Ni4CaSrF12 (C2/m, monoclinic) (biaxially strained by +2% in the (001) plane) was studied in DFT (PBEsol), where its cell volume per atom equals 13 Å3/atom.

Within DFT-LDA, CrMoRu6 (P-6m2) is found to have a cell volume per atom of 13 Å3/atom.

ZrTaCoNi3 (Cc) was studied in SevenNet-0 (machine-learned potential), where its cell volume per atom equals 13 Å3/atom.

Within DFT (r2SCAN), Bi3InAu2 (P4/mmm, tetragonal) is found to have a cell volume per atom of 26 Å3/atom.

Within Stillinger-Weber (force field), ZnHgS2 (R3m, rhombohedral) is found to have a cell volume per atom of 22 Å3/atom.

Pt8Co4Fe (C2/m, monoclinic) (at 8 GPa) was studied in EAM (force field), where its cell volume per atom equals 13 Å3/atom.

When USbAs (P4/nmm) is measured, the volume is 24.32 Å³/atom (diffraction). USbAs (P4/nmm, tetragonal) was studied in DFT (PBEsol), where its cell volume per atom equals 23 Å3/atom.

Ga5PSb4 (I-4, tetragonal) (at 3 GPa) was studied in PET-OMAD-S (machine-learned potential), where its cell volume per atom equals 25 Å3/atom.

Within r²SCAN+rVV10, ReHfS2Se2 (P-3m1, trigonal) (remark: doubtful) is found to have a cell volume per atom of 22 Å3/atom.

Rh2RuHf3 (P4/mmm, tetragonal) (at 12 GPa) was studied in PET-OMat-S (machine-learned potential), where its cell volume per atom equals 16 Å3/atom.

Within PET-OMat-S (machine-learned potential), SnCuLa3Se7 (P63, hexagonal) is found to have a cell volume per atom of 27 Å3/atom.

Within PET-OMAD-S+D3(BJ) (machine-learned potential), Ca4Cd2As2BiSb (Cm, monoclinic) is found to have a cell volume per atom of 26 Å3/atom.

Within DFT (r2SCAN), Ga2Al5Sb7 (R3m) is found to have a cell volume per atom of 29 Å3/atom.

NiPtCoFe (P2/m, monoclinic) (biaxially strained by +1% in the (100) plane) was studied in EAM (force field), where its cell volume per atom equals 12 Å3/atom.

Within r²SCAN+D3(BJ), Al2Mg2Te5 (P-3m1, trigonal) is found to have a cell volume per atom of 30 Å3/atom.

Hg3S2Se (R3m, rhombohedral) was studied in hybrid DFT (HSE06), where its cell volume per atom equals 27 Å3/atom.

Within DFT (PBEsol), In4GaP4Bi (R3m, rhombohedral) is found to have a cell volume per atom of 27 Å3/atom.

Experimentally, Co (Fm-3m) has a volume of 11.13 Å³/atom (291 K, diffraction). Within MEAM (force field), β-Co is found to have a cell volume per atom of 11 Å3/atom.

HfSnS2Te2 (Imma) (+2.4% biaxial strain in the (001) plane) was studied in DFT (r2SCAN), where its cell volume per atom equals 29 Å3/atom.

Within DFT (r2SCAN), CoRu3WSi5 (P4mm, tetragonal) is found to have a cell volume per atom of 12 Å3/atom.

LaY5Bi6 (C2/m) (-2.4% uniaxial strain along [100]) was studied in DFT (r2SCAN), where its cell volume per atom equals 32 Å3/atom.

GaIn3N3Sb (P3m1, trigonal) was studied in r²SCAN+rVV10, where its cell volume per atom equals 18 Å3/atom.

Al3TeSe2 (C2/m, monoclinic) was studied in HSE06+D3, where its cell volume per atom equals 28 Å3/atom.

Al3Ni2Co3Ti2 (P4mm, tetragonal) (+1.5% uniaxial deformation along [100]) was studied in DFT (PBEsol), where its cell volume per atom equals 12 Å3/atom.

SnPb5Se6 (P-3m1, trigonal) (biaxially strained by +2% in the (11-20) plane) was studied in GFN1-xTB (tight binding), where its cell volume per atom equals 26 Å3/atom.

Pt2VS6 (R-3, rhombohedral) (ferromagnetic (10-10) sheets with alternating magnetization) was studied in rVV10, where its cell volume per atom equals 19 Å3/atom.

W7Nb (P4/mmm, tetragonal) (at 4 GPa) was studied in GFN1-xTB (tight binding), where its cell volume per atom equals 17 Å3/atom.

Experimentally, Ba2CuF6 (Cmce) has a volume of 15.09 Å³/atom (diffraction). Within SevenNet-0 (machine-learned potential), Ba2CuF6 (I4/mmm) is found to have a cell volume per atom of 16 Å3/atom.

Within rVV10, C14H8AgP6O2 (P-1, triclinic) (at 3 GPa) is found to have a cell volume per atom of 11 Å3/atom.

HgGa2O2Se2 (P1) was studied in DFT (PBEsol), where its cell volume per atom equals 20 Å3/atom.

Within SevenNet-l3i5 (machine-learned potential), CaO4 (C2/c, monoclinic) (remark: doubtful: it relaxed to a cell whose proportions differ from the given one's by over 8%) is found to have a cell volume per atom of 11 Å3/atom.

Within DFT (PBEsol), NaHg2GaSe3S (Cm) is found to have a cell volume per atom of 27 Å3/atom.